Q: What does MACE-MPA-0 (machine-learned potential) give for KLaSn2O6 (I-42m)?
A: The volume is 13.6 Å³/atom.

Task: estimate the GGA-PBEsol result for Hf₃N₂ (R3m, #160) (+0.75% (0001) biaxial strain).
Answer: volume 13.7 Å³/atom

Task: estimate the PET-OMAD-S (machine-learned potential) result for SnGe2N4 (R3m).
Answer: volume 11.1 Å³/atom

Task: estimate the rSCAN result for Pd (palladium) (Fm-3m, #225).
Answer: volume 14.9 Å³/atom
In experiments on it, the volume is 14.75 Å³/atom (diffraction).

Task: estimate the PW91 result for InGaTe2 (P4/mmm).
Answer: volume 29.1 Å³/atom

Q: What does MACE-MPA-0 (machine-learned potential) give for ZnCdSe₂ (P3m1, #156)?
A: The volume is 26.9 Å³/atom.

Q: What does SevenNet-0 (machine-learned potential) give for Ga2PSb (P3m1) (+2% biaxial strain in the (0001) plane)?
A: The volume is 25.6 Å³/atom.

Q: What does PET-OMat-S (machine-learned potential) give for Ni₃Pd₂Fe₄Mn (P4mm, #99)?
A: The volume is 12.3 Å³/atom.